DFT results

Task: estimate the DFT-r2SCAN result for the (11-20) surface plane of RbSnInCl$_{6}$ in P312, No. 149 (3.5 Å slab).
Answer: theoretical smallest direct gap 3.312 eV

Q: What does DFT-r2SCAN give for the (100) surface plane of Sr$_{2}$O$_{5}$I in C2, No. 5 (13.6 Å slab) (remark: doubtful: the cells may differ in a second way, such as a distortion that only some of them made, so their differences needn't come from the stated change)?
A: The density of states within about 0.2 eV of the Fermi level is 0.428 states/eV per atom.

Q: What does DFT-PBEsol give for Sn substituting for In (site 2 of 2) in In3AlAs4 in R-3m (1 in 12)?
A: The substitution energy is -0.10 eV.

Task: estimate the DFT-r2SCAN result for the (110) surface plane of L21 UNi$_{2}$In (4.5 Å slab) (remark: doubtful).
Answer: work function 2.86 eV

Task: estimate the HSE03 result for BaMgPt2Zn in I-4m2.
Answer: density of states within about 0.4 eV of the Fermi level 0.302 states/eV per atom

Task: estimate the HSE12s result for the (11-20) surface of Mg2Cd3S4Se in R3m (8.2 Å film).
Answer: theoretical band gap 3.03 eV

Q: What does optB86b-vdW give for a neutral Au vacancy in Au2Cu2Sn in P4/mbm (30-atom cell, from the pure elements) (remark: doubtful: it includes the strain energy of another functional's geometry)?
A: The formation energy is 0.94 eV.

Q: What does DFT-PBEsol give for a neutral hafnium-on-aluminum antisite in HfFe$_{4}$Al in F-43m, No. 216 (24-atom host supercell)?
A: The mean outward shift of the defect site's first shell of neighbours is 0.028 Å and the largest shift of a host atom is 0.054 Å.

Q: What does DFT-r2SCAN give for Rb$_{2}$NaAs in P6$_{3}$/mmc, No. 194?
A: The lattice constant a is 5.426 Å and the lattice constant c is 11.27 Å.

Q: What does DFT-PBEsol give for the (10-10) surface plane of CaHgSn in P6$_{3}$mc, No. 186 (8.3 Å slab)?
A: The surface energy is 1.01 J/m2.

Q: What does DFT-HSE06 give for P substituting for Ge in orthorhombic CuGeO3 in Pmma (1 in 6) (remark: not the ground state; doubtful: the moment doesn't fit the electron count, so bands are partly filled on this k-mesh)?
A: The theoretical widest gap near the Fermi level is 2.874 eV, the theoretical gap between filled and empty levels is 0.000 eV, the net spin moment of the cell is 5.25 μB and the largest spin moment on one atom is 0.773 μB.
As measured, undoped CuGeO3 (orthorhombic chain germanate, Pmma) has a band gap of 3.5 eV (optical absorption).

Task: estimate the rev-vdW-DF2 result for a neutral Hf vacancy in 1T-HfTe2 in P-3m1 (27-atom cell, Hf-rich).
Answer: formation energy 4.00 eV

Q: What does DFT-r2SCAN give for the (001) surface of TaPt2 in I4/mmm (12.6 Å film)?
A: The work function is 5.41 eV.

Q: What does BLYP give for the (100) surface plane of MgSc$_{2}$Au$_{2}$ in P4/mbm, No. 127 (7.6 Å slab) (remark: doubtful: it includes the strain energy of another functional's geometry)?
A: The surface energy is 1.28 J/m2.

Q: What does r2SCAN+rVV10 give for perovskite BiInO$_{3}$ in Pna2$_{1}$, No. 33?
A: The volume is 13.9 Å³/atom.
Experimentally, it has a volume of 13.99 Å³/atom (diffraction).

Task: estimate the DFT-PBEsol result for the (010) surface plane of Au$_{4}$Cu$_{5}$Zn in C2/m, No. 12 (7.7 Å slab).
Answer: surface energy 1.46 J/m2

Q: What does DFT-PBEsol give for the (10-10) surface plane of Ca$_{3}$MnGa$_{3}$Ge$_{2}$ in P-62m, No. 189 (12.0 Å slab)?
A: The density of states within about 0.2 eV of the Fermi level is 0.508 states/eV per atom, the spin polarisation near the Fermi level is -21.51 % and the largest spin moment on one atom is 3.321 μB.

Task: estimate the HSE12s result for the (10-10) surface plane of Sr$_{2}$Mg$_{6}$Zn$_{3}$ in P-62m, No. 189 (7.4 Å slab) (remark: doubtful: it includes the strain energy of another functional's geometry).
Answer: surface energy 0.68 J/m2

Q: What does DFT-r2SCAN give for the (010) surface plane of Sc$_{6}$SeS$_{5}$ in C2/m, No. 12 (5.5 Å slab)?
A: The theoretical band gap is 0.00 eV.

Task: estimate the DFT-PBEsol result for a substitutional arsenic impurity at the sulfur site (next to 2 Hg and 4 Mg) in Mg$_{3}$HgS$_{4}$ in Cmmm, No. 65 (1/16 substitution) (remark: doubtful).
Answer: net spin moment of the cell 0.181 μB and largest spin moment on one atom 0.036 μB

Q: What does DFT-PBEsol give for the (0001) surface plane of ZrZn$_{3}$ in P6$_{3}$/mmc, No. 194 (6.5 Å slab)?
A: The work function is 4.08 eV.

Q: What does DFT-PBEsol give for Mg$_{4}$MnPd$_{5}$ in P4/mmm, No. 123 (remark: not the ground state)?
A: The spin polarisation near the Fermi level is -12.97 % and the largest spin moment on one atom is 3.886 μB.

Q: What does DFT-r2SCAN give for the (10-11) surface of Au6Zn8Ga in R-3 (11.9 Å film) (remark: doubtful: the cells may differ in a second way, such as a distortion that only some of them made, so their differences needn't come from the stated change)?
A: The density of states within about 0.2 eV of the Fermi level is 0.262 states/eV per atom.

Task: estimate the PET-OMat-S (machine-learned potential) result for Cd$_{3}$Zn$_{2}$Se$_{3}$S$_{2}$ in Cm, No. 8.
Answer: shear modulus (Hill average) 20.41 GPa, Young's modulus (Hill average) 54.01 GPa, highest zone-centre vibration of the computed cell 284.4 cm⁻¹, Poisson's ratio (Hill average) 0.323, longitudinal speed of sound in a polycrystal 3.964 km/s and transverse speed of sound in a polycrystal 2.026 km/s